* tetragonal TaSbSe₅ [I4mm, no. 107]: PBEsol atomic volume 45 Å³ per atom
* monoclinic Hf₅NbC₆ [C2/m, no. 12], +1% biaxial strain in the (001) plane: MACE-MPA-0 (machine-learned potential) atomic volume 13 Å³ per atom
* orthorhombic ordered Ga₀.₈Al₀.₂As [Imm2, no. 44], -1.5% uniaxial strain along [100]: PBEsol atomic volume 23 Å³ per atom
* monoclinic ordered PtPdGe₀.₅Si₁.₅ [Pm, no. 6], -1.2% uniaxial strain along [100]: r2SCAN atomic volume 15 Å³ per atom
* hexagonal CoCu [P6₃/mmc, no. 194]: PBE atomic volume 11 Å³ per atom
* cubic Li₃Zn [Fm3̄m, no. 225]: PBEsol atomic volume 16 Å³ per atom
* cristobalite-type BPO4 [I-4]: MACE-MPA-0 (machine-learned potential) atomic volume 11 Å³ per atom; vs lab value: volume 10.38 Å³/atom (diffraction)
* HfZrS2Se2 [P3m1], +1.2% biaxial strain in the (0001) plane: LDA atomic volume 23 Å³ per atom
* orthorhombic CdGa₂As₂ [Cmmm, no. 65], at 4 GPa: r2SCAN+D3(BJ) atomic volume 19 Å³ per atom
* hexagonal ordered W₀.₂₅Mo₀.₇₅Se₂ [P6̄m2, no. 187], -0.5% uniaxial strain along [1-100]: PET-MAD-S 1.6+D3(BJ) (machine-learned potential) atomic volume 21 Å³ per atom
* ZnSe [P4/nmm]: revPBE+D3(BJ) atomic volume 20 Å³ per atom; vs lab value: ZnSe (F-43m): volume 22.76 Å³/atom (diffraction)
* orthorhombic CsCuO₂ [Cmcm, no. 63]: PBEsol atomic volume 21 Å³ per atom; vs lab value: volume 21.59 Å³/atom (diffraction)
* orthorhombic SnHg₂S₃ [Immm, no. 71]: PBEsol atomic volume 21 Å³ per atom
* m-Ni₄B₃: PBE atomic volume 9 Å³ per atom; vs lab value: volume 8.52 Å³/atom (diffraction)
* Hf2N2O [I4/mmm]: r2SCAN atomic volume 17 Å³ per atom
* Na [Fm-3m]: r2SCAN atomic volume 37 Å³ per atom; vs lab value: Na (Im-3m): volume 37.98 Å³/atom (78 K, diffraction)
* rhombohedral MnSiO₃ [R3̄, no. 148]: PBEsol atomic volume 9 Å³ per atom; vs lab value: MnSiO3 (P-1): volume 11.60 Å³/atom (diffraction)
* PbGeO2 [Cm], at 8 GPa: rev-vdW-DF2 atomic volume 15 Å³ per atom
* monoclinic NiSb₂VO₆ [P2₁/c, no. 14]: PBE+U atomic volume 13 Å³ per atom
* cubic Hf₃InN₄ [Pm3̄m, no. 221]: r2SCAN atomic volume 12 Å³ per atom
* monoclinic Sc₂TiSiO₇ [Cm, no. 8]: PET-MAD-S 1.6 (machine-learned potential) atomic volume 12 Å³ per atom
* rhombohedral GdScTe₂ [R3̄m, no. 166], -0.8% uniaxial strain along [1-100]: PET-OMat-S (machine-learned potential) atomic volume 28 Å³ per atom
* hexagonal BAs [P6₃/mmc, no. 194]: rev-vdW-DF2 atomic volume 18 Å³ per atom; vs lab value: BAs (F-43m): volume 13.63 Å³/atom (diffraction)
* tetragonal Sr₂HfSnO₆ [P4/m, no. 83], +1.6% uniaxial strain along [100]: SevenNet-0 (machine-learned potential) atomic volume 14 Å³ per atom
* Al [Im-3m]: EAM (force field) atomic volume 17 Å³ per atom; vs lab value: Al (Fm-3m): volume 16.60 Å³/atom (diffraction)
* trigonal ordered Ge₀.₃₇₅Si₀.₆₂₅ [P3m1, no. 156]: GFN1-xTB (tight binding) atomic volume 23 Å³ per atom
* cubic ordered BaZr₀.₅Hf₀.₅O₃ [Fm3̄m, no. 225]: MACE-MPA-0 (machine-learned potential) atomic volume 15 Å³ per atom
* triclinic NaHZnP₂O₇ [P1̄, no. 2]: PBE atomic volume 11 Å³ per atom; vs lab value: volume 10.75 Å³/atom (diffraction)
* Fe7Ni [Im-3m], +0.8% biaxial strain in the (111) plane: PBE atomic volume 12 Å³ per atom
* monoclinic ordered As₂S₁.₅Te₁.₅ [C2/m, no. 12]: r2SCAN+rVV10 atomic volume 25 Å³ per atom
* AgNi2Al [F-43m], at 6 GPa: LAK atomic volume 13 Å³ per atom
* KYSn2O6 [Amm2], at 5 GPa: r2SCAN atomic volume 13 Å³ per atom